First-principles data

compound & symmetry & experimental value & method & cell volume per atom [Å3/atom] \\
\hline
cubic ordered BaHf$_{0.5}$Ti$_{0.5}$O$_3$ & Fm$\bar{3}$m & - & DFT (r2SCAN) & 14 \\
monoclinic K$_2$Cr$_3$Te$_6$ & C2/m & - & r²SCAN+rVV10 & 30 \\
beta-Nb$_2$N & P$\bar{3}$1m & - & DFT (PBEsol) & 13 \\
tetragonal InPS$_4$ & I$\bar{4}$ & volume 23.87 Å³/atom (diffraction) & B3LYP & 27 \\
monoclinic Li$_3$Ag$_6$In & P2$_1$/m & - & DFT (r2SCAN) & 17 \\
Ga8BiAs7 & F-43m & - & DFT (r2SCAN) & 24 \\
AgSnTe2 & P4/mmm & - & r²SCAN+rVV10 & 28 \\
cubic ordered Mg$_{0.25}$Hg$_{0.75}$Se & P$\bar{4}$3m & - & r²SCAN+rVV10 & 28 \\
FeAlO3 & R-3 & FeAlO3 (Pna21): volume 9.82 Å³/atom (30 K, diffraction) & DFT (r2SCAN) & 9 \\
orthorhombic Tc$_2$Si & Pnma & - & DFT (r2SCAN) & 14 \\
LiMn3I8 & R-3m & - & r²SCAN+rVV10 & 33 \\
rock-salt SrTe & Fm-3m & - & r²SCAN+rVV10 & 37 \\
MgSnO3 & Pna21 & - & hybrid DFT (HSE06) & 11 \\
fcc Pt & - & volume 15.09 Å³/atom (diffraction) & DFT (PBEsol) & 15 \\
tetragonal CuMnInSe$_3$ & P$\bar{4}$ & - & r²SCAN+rVV10 & 24 \\
rhombohedral HoAu$_3$Al$_7$ & R$\bar{3}$c & volume 17.58 Å³/atom (diffraction) & DFT (PBEsol) & 18 \\
Al3BP4 & P-43m & - & DFT (r2SCAN) & 18 \\
tetragonal ZrNbTc & P4/nmm & - & DFT (r2SCAN) & 18 \\
Th5Sc3 & Cmmm & - & DFT (r2SCAN) & 30 \\
orthorhombic Ca$_3$Cu$_4$Zn$_4$ & Immm & - & DFT (r2SCAN) & 18 \\
monoclinic NaGaP & C2/m & - & DFT (r2SCAN) & 21 \\
trigonal Hf$_2$CuGa$_3$ & P3m1 & - & DFT (r2SCAN) & 16 \\
orthorhombic PuNiC$_2$ & Amm2 & - & DFT (r2SCAN) & 13 \\
hexagonal BaSr$_2$Y$_6$O$_{12}$ & P$\bar{6}$ & - & DFT (r2SCAN) & 15 \\